First-principles data

anatase TiO2 (I41/amd), +0.75% uniaxial strain along [100]
functional: Buckingham (force field)
atomic volume: 11 A^3/atom
measured: unstrained TiO2 (I41/amd): volume 11.17 Å³/atom (diffraction)

Zn6Te5S (No. 8), biaxially strained by +1% in the (001) plane
functional: HSE06+D3(BJ)
remark: without LO-TO splitting
highest Γ-point phonon frequency: 284 cm^-1

AuN2Te (P-1)
functional: DFT (LDA)
direction-averaged hole mass mh (harmonic mean): 1.648 m_e

Hf2AuNi (Amm2)
functional: r2SCAN+rVV10
density of states within about 0.2 eV of the Fermi energy: 0.765 states/eV per atom
Fermi-surface average of vF: 2.942 10⁵ m/s

zinc-blende GaSb (F-43m)
functional: r2SCAN+D4
atomic volume: 28 A^3/atom

V2ZrC2 (No. 71)
functional: PET-MAD-S 1.6 (machine-learned potential)
formation energy from the elements: -0.8 eV/atom

GaCdCuS3 (No. 8)
functional: DFT-HSE06
atomic volume: 21 A^3/atom

GdYIr3Ga (R3m)
functional: DFT-PBEsol
lowest optical-branch frequency at the BZ center (negative for an imaginary mode): 55.23 cm^-1

CuPO2 (No. 122)
functional: DFT-r2SCAN
formation energy from the elements: -0.3 eV/atom

SnCu4SiS6 (No. 8)
functional: DFT (LDA)
atomic volume: 18 A^3/atom

TaLi3SSe3 (No. 160)
functional: DFT-r2SCAN
remark: doubtful
effective mass of electrons: 1.71 m_e

Al2Mo3Ti3 (No. 25), using the W3Mo3Al2 cell parameters
functional: DFT-HSE06
theoretical band-gap energy: 0.0 eV

sodium antimonite (No. 15)
functional: DFT-r2SCAN
mass density: 4.798 g/cm^3
mean NN distance: 2.057 Å
unit cell dimension a: 7.514 Å
b: 7.530 Å
unit cell dimension c: 5.543 Å
angle between the a and c axes of the conventional cell: 128.7 degrees

Al3GaP3Sb (No. 38), using the GaAl3P3As cell parameters
functional: DFT-HSE06
theoretical band-gap energy: 0.8 eV

AlInCdSe3Te (No. 1)
functional: GW (G0W0 from r2SCAN)
theoretical lowest direct bandgap: 2.430 eV

WLaO4 (No. 65)
functional: DFT-PBEsol
lowest optical-branch frequency at the BZ center (negative for an imaginary mode): -68.08 cm^-1

GaCuPdIr (No. 216), +2% (001) biaxial strain, out-of-plane dimension fixed
functional: SOGGA
remark: without LO-TO splitting
highest Γ-point phonon frequency: 205 cm^-1

Au2N2C2SO (No. 6), +3% (001) biaxial strain, out-of-plane dimension fixed
functional: HSE06+D3
theoretical band-gap energy: 3.1 eV

HgAg2Cl2Br2 (No. 5)
functional: DFT-r2SCAN
remark: doubtful
b: 11.46 Å

WMo2O8 (P-3m1)
functional: r2SCAN+rVV10
unit cell dimension a: 5.637 Å
unit cell dimension c: 6.022 Å
mass density: 5.047 g/cm^3
mean NN distance: 1.787 Å
minimum first-shell distance around O: 1.712 Å
longest O–neighbour distance in the first coordination sphere: 1.925 Å

Li2KF3 (No. 139), using the RbLi2F3 cell parameters
functional: DD-r2SCANH
theoretical lowest direct bandgap: 13.21 eV

ZrNbTiN3 (P6322)
functional: MS-B86bl
density of states within about 0.4 eV of the Fermi energy: 0.523 states/eV per atom

LaPd2Au (R-3m)
functional: DFT-PBEsol
elastic modulus C13: 49.36 GPa
elastic modulus C33: 102.5 GPa
elastic modulus C44: 14.54 GPa
orientationally averaged unscreened plasma frequency: 4.883 eV
basal-plane Drude plasma energy ħω_p: 5.433 eV
ωp ∥ c: 3.537 eV

Pb2GeSi5 (No. 156)
functional: DFT-r2SCAN
density of states within about 0.2 eV of the Fermi energy: 0.134 states/eV per atom

Al4PN3 (No. 221)
functional: DFT-HSE06
effective mass of electrons: 0.27 m_e

Au4Ca2Ba2AsP3 (No. 8)
functional: DFT-r2SCAN
formation energy from the elements: -1.0 eV/atom

BiLaO3 (No. 148), at p = 2 GPa
functional: DFT-PBEsol
static k value: 28

Sn4GeTe5 (No. 79), +2.25% [100]/[001] shear strain
functional: DFT-r2SCAN
lowest optical-branch frequency at the BZ center (negative for an imaginary mode): 34.72 cm^-1

Sn5Ni4Ge3 (No. 215), uniaxial strain ε = +2.4% along [001]
functional: HISS
remark: doubtful
density of states within about 0.4 eV of the Fermi energy: 0.251 states/eV per atom

NbZnF6 (No. 149), at p = 20 GPa
functional: DFT-PBEsol
density of states within about 0.2 eV of the Fermi energy: 1.079 states/eV per atom

Ga2Al2TeSe2S (No. 6)
functional: DFT (LDA)
Voigt–Reuss–Hill shear modulus: 17.27 GPa
VRH Young's modulus: 43.28 GPa
maximum phonon frequency at Γ (simulation cell): 406.9 cm^-1
polycrystalline Poisson's ratio ν (Hill average): 0.253

Cd2Hg3STe4 (Cm), -0.8% uniaxial strain along [010]
functional: N12
atomic volume: 33 A^3/atom